## YbMg₂SbBi (P3m1, trigonal), -0.75% [0001] uniaxial strain
DFT-HSE06 results
remark: 4f levels left out
calculated band-gap energy: 1.1 eV

## NbWCo₆ (P6̄m2, hexagonal)
PET-OMat-S (machine-learned potential) results
c44: 109.1 GPa

## BiAlO3 (R3m), -1.2% biaxial strain in the (0001) plane
DFT-r2SCAN results
volume: 11 Å³ per atom

## Hf₃SSe₅ (R3, rhombohedral)
optB88-vdW results
electron effective mass m*: 0.50 m0

## BaPbSn2O6 (Imm2)
MACE-MPA-0 (machine-learned potential) results
volume: 14 Å³ per atom

## macedonite (lead titanate), +3% uniaxial deformation along [001], cell otherwise fixed
DFT-PBEsol results
direction-averaged hole mass m_h (harmonic mean): 0.507 m0
energy relative to the unstrained structure: 1.270 meV per atom
uniaxial stress σ (positive in tension): 1.127 GPa

## TaTeSe, sheet, keeping the MoTeSe lattice
MACE-MPA-0 (machine-learned potential) results
lowest zone-center optical phonon frequency (negative if imaginary): 57.11 cm⁻¹

## Na₄TiP₂O₉ (Cmme, orthorhombic), +1% [001] uniaxial strain
DFT-PBE results
calculated minimum direct band gap: 2.835 eV

## PBr3 (P63), -0.5% biaxial strain in the (0001) plane
r²SCAN+D3(BJ) results
lattice strain Δd/d_0 of the (0001) planes: 0.622 %

## lithium iridate (Li₂IrO₃) (C2/m, monoclinic)
vdW-DF-cx results
net magnetization: 0.2 μB per atom

## PtTe2 (P-3m1)
rev-vdW-DF2 results
volume: 25 Å³ per atom
experiment: volume = 24.43 Å³/atom (diffraction)

## Bi₂FeAlO₆ (P4/mmm, tetragonal), at 8 GPa
DFT-PBE results
remark: doubtful
net magnetization: 0.2 μB per atom